Calculated properties

- AlSeCl (Pmmn), at 0.5 GPa: HSE06+D3 calculated smallest direct gap 2.299 eV
- BaIrPtSe6 (P312): DFT (r2SCAN) calculated band gap 0.00 eV
- CdSnO$_3$ (R-3c): DFT (r2SCAN) lattice constant a 5.570 Å, lattice constant c 13.84 Å, density 7.479 g/cm³, mean distance to the nearest neighbour 2.091 Å, shortest distance from Sn to its first shell of neighbours 2.066 Å, longest distance from Sn to its first shell of neighbours 2.066 Å [experiment: CdSnO3 (perovskite type, Pnma): density = 7.615 g/cm³ (X-ray cell volume)]
- 1T-PtS$_2$ (P-3m1), biaxially strained by +1% in the (10-10) plane: GFN1-xTB (tight binding) volume 17.5 Å³ per atom [experiment: unstrained PtS2 (P-3m1): volume = 18.26 Å³/atom (diffraction)]
- K2TaSBr5 (I4mm): DFT (r2SCAN) formation energy -1.59 eV per atom
- In$_2$Al$_5$N$_6$As (R3m): WC (remark: doubtful: it includes the strain energy of another functional's geometry) formation energy -0.86 eV per atom
- In$_2$Al$_4$N$_3$As$_3$ (P3m1): DFT (r2SCAN) volume 17.8 Å³ per atom
- VMo$_2$S$_4$ (C2/m): WC density of states within about 0.2 eV of the Fermi level 0.505 states/eV per atom, spin polarisation near the Fermi level 0.75 %, largest spin moment on one atom 1.778 μB